Cu2SiS3 in Cmc2_1, No. 36, (110) face, 10.9 Å film / HSE06 / ionization potential (IP): 6.04 eV
VNi5 intermetallic in C2/m, No. 12, (110) face, 6.3 Å film / HISS / E_vac − EF: 4.73 eV
La2AsTe in R-3m, Pb substituting for As, 25% Pb / r²SCAN / average DOS within approximately ±0.4 eV of the Fermi level: 0.396 states/eV per atom
BiSbSe2Te in R3m / r2SCAN+D3(BJ) / lattice constant a: 4.174 Å / c: 29.61 Å / calculated density: 6.873 g/cm3 / mean distance to the closest neighbouring atom: 2.900 Å / average interlayer distance d: 9.870 Å; vs experimental value: a = 4.16, c = 29.41 Å (powder XRD of crushed crystals)
HfGe3Si2N8 in C2/m, No. 12, C_N defect (next to 1 Ge, 1 Hf and 2 Si), 1 in 16 / MN15-L / cell spin magnetic moment: 1 μB / highest spin moment of any atom: 0.365 μB
YNbSn in P4/nmm, neutral Nb-on-Y antisite, 24-atom cell / HSE06 / average DOS within approximately ±0.4 eV of the Fermi level: 0.588 states/eV per atom
ordered SnS1.6Se0.4 in C2/m, No. 12, 2D sheet, 2 layers / HSE06+D3(BJ) / conduction band minimum below the vacuum level: 5.01 eV
Pt4Cu5Al in P-1 / BEEF-vdW / average DOS within approximately ±0.2 eV of the Fermi level: 0.323 states/eV per atom
Au5Cu intermetallic in P-62m, No. 189, Ag_Au defect (next to 9 Au and 3 Cu), 1 in 30 / PBEsol / average DOS within approximately ±0.4 eV of the Fermi level: 0.339 states/eV per atom
cadmium mercury selenide (Cd6HgSe7) in R3m, No. 160, Mg_Cd defect (site 4 of 6), 1 in 18 / HSE06 / energy of substitution: -1.27 eV
Rb2MoWBr12 in R-3m / r²SCAN / ΔHf: -1.09 eV atom⁻¹
ilmenite-type LN, La_Nb defect, 1 in 8 / DD-RSH-CAM / calculated largest energy gap near the Fermi level: 6.300 eV / calculated energy of the lowest unoccupied state relative to the highest occupied state: 6.300 eV; vs experimental value: undoped LiNbO3 (R3c): band gap = 4.0 eV (approximate value)
Ca2Cu3Ga intermetallic in P6_3/mmc, No. 194, (10-10) face, 9.2 Å film / r²SCAN / average DOS within approximately ±0.2 eV of the Fermi level: 0.469 states/eV per atom
manganese zinc telluride (MnZn3Te4) in P-42m, No. 111, Sb_Te defect, 1 in 16 / HSE06 / calculated largest energy gap near the Fermi level: 1.602 eV / calculated energy of the lowest unoccupied state relative to the highest occupied state: 0.000 eV / highest spin moment of any atom: 4.422 μB
TaW2Mo3 intermetallic in P4/mmm, No. 123, W_Ta^{×} defect, 24-atom cell, from the pure elements / PBEsol / defect formation enthalpy ΔHf: 0.47 eV
Pd3In in Pm-3m, (311) surface, 7.2 Å film / r2SCAN+SOC / E_vac − EF: 4.54 eV